Calculated properties

PET-OMat-S (machine-learned potential) gives MgNiCo4O8 in F-43m a wavenumber of the lowest-lying optical phonon at the Brillouin zone centre (negative if imaginary) of 180.8 cm⁻¹.

PET-OMat-S (machine-learned potential) predicts that La2FeAlO6 in P4/mmm has a wavenumber of the lowest-lying optical phonon at the Brillouin zone centre (negative if imaginary) of 73.57 cm⁻¹.

r²SCAN predicts that NiAs-type titanium monoarsenide (-0.8% (0001) biaxial strain) has a wavenumber of the lowest-lying optical phonon at the Brillouin zone centre (negative if imaginary) of 191.3 cm⁻¹.

r²SCAN gives trigermanium tetranitride (Ge3N4) in P31c ((0001) plane strained biaxially by -2.4%, remaining dimensions unchanged) a wavenumber of the lowest-lying optical phonon at the Brillouin zone centre (negative if imaginary) of 112.8 cm⁻¹, a mean electronic dielectric constant ε∞ of 4.656, a directionally averaged long-wavelength refractive index of 2.158 and an optical anisotropy Δn (ne − no) of 0.022. As measured, unstrained Ge3N4 (Fd-3m) has a refractive index of 2.4 (Brillouin scattering combined with laser ultrasonics).

PET-MAD-S 1.6+D3(BJ) (machine-learned potential) predicts that LuAgPF in R3m has a wavenumber of the lowest-lying optical phonon at the Brillouin zone centre (negative if imaginary) of 88.04 cm⁻¹.

PET-OMat-S (machine-learned potential) predicts that IrCuAl2 in P4mm has a wavenumber of the lowest-lying optical phonon at the Brillouin zone centre (negative if imaginary) of 124.1 cm⁻¹.

GGA-PBE gives Al2AsP in P-4m2 (-1% [110] uniaxial strain) a wavenumber of the lowest-lying optical phonon at the Brillouin zone centre (negative if imaginary) of 119.9 cm⁻¹ and a mean electronic dielectric constant ε∞ of 8.789.

GGA-PBE gives In3AsSb2 in Imm2 a wavenumber of the lowest-lying optical phonon at the Brillouin zone centre (negative if imaginary) of 40.54 cm⁻¹.

MACE-MPA-0+D3(BJ) (machine-learned potential) predicts that cubic perovskite magnesium titanium trioxide has a wavenumber of the lowest-lying optical phonon at the Brillouin zone centre (negative if imaginary) of -215.5 cm⁻¹.

r²SCAN gives vacancy-ordered double perovskite cesium hexaiodotellurate(IV) a wavenumber of the lowest-lying optical phonon at the Brillouin zone centre (negative if imaginary) of 13.11 cm⁻¹, a mean electronic dielectric constant ε∞ of 4.788, a directionally averaged long-wavelength refractive index of 2.188 and an optical anisotropy Δn (ne − no) of 0.000.

AM05 gives rock-salt BaS in Fm-3m (-1% uniaxial strain along [110]) a wavenumber of the lowest-lying optical phonon at the Brillouin zone centre (negative if imaginary) of 149.0 cm⁻¹.

MEAM (force field) gives CaF2-type platinum dialuminide a wavenumber of the lowest-lying optical phonon at the Brillouin zone centre (negative if imaginary) of 346.8 cm⁻¹.

MACE-MPA-0 (machine-learned potential) predicts that ScInN2 in R-3m (-4.5% [0001] uniaxial strain) has a wavenumber of the lowest-lying optical phonon at the Brillouin zone centre (negative if imaginary) of 113.5 cm⁻¹.

GGA-PBEsol gives YScGaN3 in P3m1 a wavenumber of the lowest-lying optical phonon at the Brillouin zone centre (negative if imaginary) of 93.45 cm⁻¹, a mean electronic dielectric constant ε∞ of 9.777 and a directionally averaged long-wavelength refractive index of 3.127.

PET-OMAD-S (machine-learned potential) predicts that AuZn2InSe4 in I-42m has a wavenumber of the lowest-lying optical phonon at the Brillouin zone centre (negative if imaginary) of 10.20 cm⁻¹.

GGA-PBE gives half-Heusler ScPdSb in F-43m ((110) plane strained biaxially by +2.25%, remaining dimensions unchanged) a wavenumber of the lowest-lying optical phonon at the Brillouin zone centre (negative if imaginary) of 149.0 cm⁻¹.

r²SCAN gives a sheet of boron nitride (BN) a wavenumber of the lowest-lying optical phonon at the Brillouin zone centre (negative if imaginary) of 828.6 cm⁻¹.

GGA-PBE predicts that a sheet of GeS (remark: doubtful: it relaxed to a cell whose proportions differ from the given one's by over 8%) has a wavenumber of the lowest-lying optical phonon at the Brillouin zone centre (negative if imaginary) of 87.58 cm⁻¹.

GGA-PBEsol predicts that AlGaN2 in P3m1 has a wavenumber of the lowest-lying optical phonon at the Brillouin zone centre (negative if imaginary) of 181.2 cm⁻¹, a mean electronic dielectric constant ε∞ of 5.128, a directionally averaged long-wavelength refractive index of 2.264 and an optical anisotropy Δn (ne − no) of 0.037. Experiment gives Al0.5Ga0.5N (alloy, P63mc) an electronic permittivity of 4.4 (film, in the basal plane, infrared ellipsometry).

GGA-PBE gives Pb2TiSnO6 in I4/m a wavenumber of the lowest-lying optical phonon at the Brillouin zone centre (negative if imaginary) of -55.36 cm⁻¹.

r²SCAN predicts that LiCoAl2 in Fm-3m has a wavenumber of the lowest-lying optical phonon at the Brillouin zone centre (negative if imaginary) of 231.6 cm⁻¹.

GGA-PBEsol predicts that Mg2ZnO3 in P-3m1 (+1% (11-20) biaxial strain) has a wavenumber of the lowest-lying optical phonon at the Brillouin zone centre (negative if imaginary) of 130.6 cm⁻¹ and a mean electronic dielectric constant ε∞ of 3.748.

rigid-ion Morse (force field) predicts that TiSiO4 in Pmn21 has a wavenumber of the lowest-lying optical phonon at the Brillouin zone centre (negative if imaginary) of -31.60 cm⁻¹.

GGA-PBE gives a sheet of Sb2Se2Te (+3% biaxial strain in its plane) a wavenumber of the lowest-lying optical phonon at the Brillouin zone centre (negative if imaginary) of 36.75 cm⁻¹.

LDA predicts that arsenolite (diarsenic trioxide) has a wavenumber of the lowest-lying optical phonon at the Brillouin zone centre (negative if imaginary) of 90.03 cm⁻¹.

SevenNet-l3i5 (machine-learned potential) gives Bi2RuAlO6 in P4/mmm a wavenumber of the lowest-lying optical phonon at the Brillouin zone centre (negative if imaginary) of -164.2 cm⁻¹.

SevenNet-l3i5 (machine-learned potential) predicts that Zn4SSeTe2 in P4/mmm has a wavenumber of the lowest-lying optical phonon at the Brillouin zone centre (negative if imaginary) of -117.1 cm⁻¹.

GGA-PBE gives Co2NI in P-4m2 a wavenumber of the lowest-lying optical phonon at the Brillouin zone centre (negative if imaginary) of 53.43 cm⁻¹.

GGA-PBE predicts that marcasite-type iron diselenide in Pnnm ((010) plane strained biaxially by +2%, remaining dimensions unchanged) has a wavenumber of the lowest-lying optical phonon at the Brillouin zone centre (negative if imaginary) of 140.5 cm⁻¹.

LAK gives SnC7 in P-43m a wavenumber of the lowest-lying optical phonon at the Brillouin zone centre (negative if imaginary) of 311.7 cm⁻¹.

PET-OMat-S (machine-learned potential) gives indium monophosphide (InP) (-1% (001) biaxial strain) a wavenumber of the lowest-lying optical phonon at the Brillouin zone centre (negative if imaginary) of 286.1 cm⁻¹.

MACE-MPA-0 (machine-learned potential) predicts that HfZr2TiO8 in I-42m (-1% biaxial strain in the (110) plane) has a wavenumber of the lowest-lying optical phonon at the Brillouin zone centre (negative if imaginary) of 73.69 cm⁻¹.